DFT results

Sn$_3$SSe$_2$ (P-3m1, no. 164), lattice parameters set to Pb$_3$SSe$_2$ values by LDA (VWN) => DOS within ~0.2 eV of E$_F$ 0.405 states/eV per atom
delta-HfN by SCAN => DOS within ~0.2 eV of E$_F$ 0.291 states/eV per atom, avg. Fermi velocity v$_F$ 11.34 10⁵ m/s, isotropic shear modulus μ (Hill approximation) 165.8 GPa, Young's modulus (Voigt–Reuss–Hill average) 418.4 GPa, C11 637.7 GPa, C12 120.2 GPa; vs measured: shear modulus = 141 GPa (isotropic average), Young's modulus = 498 GPa (rock salt, orientation average from single-crystal elastic constants), C11 = 679 GPa (rock salt), C12 = 119 GPa (295 K, neutron scattering)
Fe$_7$Co (Im-3m, no. 229) by AM05 => DOS within ~0.2 eV of E$_F$ 0.736 states/eV per atom, spin polarisation of the electronic states near the Fermi level 29.36 %, maximum site-projected spin moment 2.448 Bohr magnetons
ScCo$_3$B$_2$ (P6/mmm, no. 191) by GGA-PBE => DOS within ~0.2 eV of E$_F$ 0.555 states/eV per atom
CoSbO$_4$ (I-4m2, no. 119), (100) in-plane biaxial strain of -0.8% by GGA-PBEsol => DOS within ~0.2 eV of E$_F$ 0.364 states/eV per atom, spin polarisation of the electronic states near the Fermi level -54.35 %, strain-induced change in total energy 1.527 meV atom⁻¹, mean in-plane normal stress in the tension-positive convention -2.646 GPa
hexagonal TaB$_2$ by GGA-PBEsol => DOS within ~0.2 eV of E$_F$ 0.336 states/eV per atom, avg. Fermi velocity v$_F$ 8.793 10⁵ m/s
WIrCoNi (Pmmm, no. 47) by GGA-PBE => DOS within ~0.2 eV of E$_F$ 0.748 states/eV per atom, avg. Fermi velocity v$_F$ 2.475 10⁵ m/s
NbNiAl$_2$ (I-4m2, no. 119) by r²SCAN => DOS within ~0.2 eV of E$_F$ 0.824 states/eV per atom, avg. Fermi velocity v$_F$ 3.080 10⁵ m/s
TiHfCSi (R3m, no. 160), at p = 6 GPa by LAK => DOS within ~0.2 eV of E$_F$ 0.346 states/eV per atom, avg. Fermi velocity v$_F$ 5.588 10⁵ m/s
Ta$_2$AlN$_3$ (Immm, no. 71), at p = 8 GPa by LDA => DOS within ~0.2 eV of E$_F$ 0.258 states/eV per atom
rocksalt HgS by r²SCAN+D3(BJ) => DOS within ~0.2 eV of E$_F$ 0.429 states/eV per atom, avg. Fermi velocity v$_F$ 5.322 10⁵ m/s, energy relative to the P63mc (form 1) phase 113.2 meV atom⁻¹
B2 RuAl (Pm-3m, no. 221) by GGA-PBE => DOS within ~0.2 eV of E$_F$ 0.811 states/eV per atom, avg. Fermi velocity v$_F$ 5.463 10⁵ m/s
BaSrMo2O6 (P4/mmm) by LDA (remark: doubtful) => DOS within ~0.2 eV of E$_F$ 0.353 states/eV per atom
Al2NiAg (R3m) by vdW-DF-C09 => DOS within ~0.2 eV of E$_F$ 0.452 states/eV per atom, avg. Fermi velocity v$_F$ 5.593 10⁵ m/s
ZrTaC$_2$ (R-3m, no. 166) by vdW-DF-cx => DOS within ~0.2 eV of E$_F$ 0.289 states/eV per atom, avg. Fermi velocity v$_F$ 7.162 10⁵ m/s
Cd$_2$BiBr (P3m1, no. 156) by LDA => DOS within ~0.2 eV of E$_F$ 0.196 states/eV per atom, avg. Fermi velocity v$_F$ 4.419 10⁵ m/s